CeAgSb2 (P4/nmm): theory against experiment

Band gap
- measured: 0 eV (a metal, no gap)
- calculated, DFT-LDA: 0.00 eV
- calculated, r²SCAN: 0.00 eV
- calculated, r2SCAN+rVV10: 0.00 eV
- calculated, GGA-PBE: 0.00 eV
- calculated, GGA-PBEsol: 0.00 eV

Lattice constant c
- measured: 10.722 Å (diffraction)
- measured: 10.699 Å (tetragonal ZrCuSi2 type)
- measured: 10.69 Å (polycrystal, quoted from Sologub et al.)
- calculated, GGA-PBEsol: 10.18 Å

Net moment
- measured: 0.1 μB (saturation moment per atom, tetragonal ZrCuSi2 type, single crystal, 2 K, SQUID magnetometry)
- measured: 0.1175 μB (saturation moment per atom, tetragonal, single crystal, 2 K, magnetisation)
- calculated, GGA-PBE: 0 μB/atom
- calculated, r2SCAN+rVV10: 0 μB/atom
- calculated, GGA-PBEsol: 0.131 μB/atom
- calculated, DFT-LDA: 0.133 μB/atom
- calculated, r²SCAN: 0.182 μB/atom